Calculations on In2GaAlS6 (R3, No. 146) (under 4 GPa pressure) with PBEsol+D3(BJ) yield a calculated band gap Eg of 0.95 eV.
Calculations on AgInMo2O8 (I-4) (at 20 GPa) with GGA-PBE yield a calculated minimum direct energy gap of 0.663 eV.
With PW91, we obtain for a sheet of ZrSnSe4 (-2.4% biaxial strain in its plane) an E_vac − EF of 5.66 eV.
Calculations on LuDyFe4 (F-43m, No. 216) with MACE-MPA-0 (machine-learned potential) yield a ΔEf of -0.13 eV/atom.
With GGA-PBE, we obtain for Sc3InYN5 (R3m, No. 160) a density of 5.444 g/cc, an average nearest-neighbor distance ⟨dNN⟩ of 2.298 Å, a lattice constant a of 3.289 Å, a lattice parameter c of 39.92 Å and a ⟨d⟩ from the Y site to its 6 NNs of 2.388 Å.
Calculations on rutile germanium dioxide (P4_2/mnm, No. 136) (starting from the rutile prototype) with PBE+D3(BJ) yield a ΔEf of -1.70 eV/atom. Experimentally, it has a formation enthalpy of -580.1 kJ/mol (298.15 K).
With PBE+D3(BJ), we obtain for TiReS2Se2 (Pm, No. 6) (biaxially strained by -1% in the (001) plane) a volume per atom of 18.6 Å³ per atom.
Calculations on Sr2TiMnO6 (P4/mmm) (at 8 GPa) with PET-OMat-S (machine-learned potential) (remark: not the ground state) yield a volume per atom of 11.4 Å³ per atom.
With GGA-PBEsol, we obtain for stishovite (silica) (remark: doubtful) a relative energy E_rel (reference: P3221 structure) of 59.10 meV/atom.
Calculations on MoSeTe (P-6m2, No. 187) (+2% equibiaxial strain in (0001), other strain components zero) with LDA yield a strain energy of 10.97 meV/atom and a half-trace of the in-plane stress tensor (compression negative) of 3.785 GPa.
Calculations on Mo3Ge2Si4 (Fmm2, No. 42) with r²SCAN yield an electronic DOS in a window of about ±0.2 eV centered on the Fermi energy of 0.077 states/eV per atom.
With vdW-DF-cx, we obtain for Sn3Ge5 (Pm, No. 6) an electronic DOS in a window of about ±0.4 eV centered on the Fermi energy of 0.086 states/eV per atom.
With GGA-PBE, we obtain for MgZnGe2O6 (R3, No. 146) a ΔEf of -1.83 eV/atom.
Calculations on a two-dimensional (2D) nanosheet of Sn3Se4S2 (uniaxially strained in-plane by -1%, normal to a shortest lattice vector) with GLLB-SC yield an effective mass of electrons of 0.36 mₑ.
With r²SCAN, we obtain for RuIn3 (P42/mnm) (-1.5% uniaxial strain along [001]) an effective mass of electrons of 0.69 mₑ.
With PET-OMAD-S (machine-learned potential), we obtain for In3Ga2AlN6 (Cm, No. 8) a GH of 71.46 GPa and a Young's modulus E in the Hill approximation of 185.8 GPa.